First-principles data

half-Heusler PtScSb by r²SCAN -> volume per atom 21.4 Å3/atom
ZnPt3O6 [Cmmm] by r²SCAN -> volume per atom 11.2 Å3/atom
monoclinic Ti8PbCa3F40 [Cm] by PBE0 -> volume per atom 16.2 Å3/atom
orthorhombic Zn2SiO5 [Imm2] by r²SCAN -> volume per atom 13.6 Å3/atom
Ta3Pd [Pm-3n] by r²SCAN -> volume per atom 17.2 Å3/atom
CaAs2O6 [P-31m] by HSE06 -> volume per atom 11.5 Å3/atom
monoclinic InSr11Ba24O36 [Pm] by r²SCAN -> volume per atom 19.9 Å3/atom
orthorhombic WSb2O6 [Fmm2] by r²SCAN+rVV10 -> volume per atom 13.8 Å3/atom; vs expt.: WSb2O6 (P-1): volume 14.04 Å³/atom (295 K, diffraction)
tetragonal Ti4LiN5 [I4/m] by r²SCAN -> volume per atom 9.2 Å3/atom
orthorhombic Fe3ScSi2 [Pmmn] by r²SCAN -> volume per atom 13.5 Å3/atom
triclinic IrBi5Ag18Se18 [P1] by r²SCAN+rVV10 -> volume per atom 23.3 Å3/atom
double perovskite BiYBa2O6 by r²SCAN+rVV10 -> volume per atom 15.8 Å3/atom; vs expt.: volume 15.73 Å³/atom (diffraction)
BaSr2GaO4F [I4/mcm] by r²SCAN -> volume per atom 15.1 Å3/atom
YSc2Mg2 [I4/mmm] by PBEsol -> volume per atom 24.5 Å3/atom
monoclinic Ga2TeS2 [Cc] by r²SCAN+rVV10 -> volume per atom 24.4 Å3/atom
Cd2V2O7 [Fd-3m] by r²SCAN -> volume per atom 11.1 Å3/atom; vs expt.: Cd2V2O7 (P-1): volume 12.79 Å³/atom (296 K, diffraction)
monoclinic Ti2Ca5N6 [C2/c] by r²SCAN -> volume per atom 16.0 Å3/atom
orthorhombic Sn15GaO32 [Fmmm] by B3LYP -> volume per atom 12.3 Å3/atom
BaAuSb [P63/mmc] by r²SCAN -> volume per atom 31.3 Å3/atom; vs expt.: volume 30.26 Å³/atom (293 K, diffraction)
Ca16MnV15O48 [P-1] by r²SCAN+U -> volume per atom 10.7 Å3/atom
monoclinic MoYN3 [C2/c] by r²SCAN+rVV10 -> volume per atom 14.4 Å3/atom
tetragonal Rh2LiSi2 [P4/mbm] by PBEsol -> volume per atom 13.3 Å3/atom
orthorhombic Zr5Ge2Sb2 [Cmcm] by r²SCAN -> volume per atom 20.5 Å3/atom
YRh2Ge2 [I4/mmm] by r²SCAN -> volume per atom 17.4 Å3/atom; vs expt.: volume 17.18 Å³/atom (diffraction)